Sn2PtSe6 [P-31m] (-0.75% biaxial strain in the (0001) plane) was studied in rev-vdW-DF2, where its volume equals 25.4 Å³/atom.

Within r2SCAN-L, Pd (+0.8% uniaxial strain parallel to [111]) is found to have a volume of 15.3 Å³/atom. Measurements on unstrained Pd (Fm-3m) find a volume of 14.75 Å³/atom (diffraction).

Within HSE06, SnPbTi2O6 [P4mm] is found to have a volume of 13.6 Å³/atom.

tetragonal YNbO4 was studied in PBEsol, where its volume equals 12.1 Å³/atom. Experimentally, YNbO4 (C2/c) has a volume of 12.36 Å³/atom (diffraction).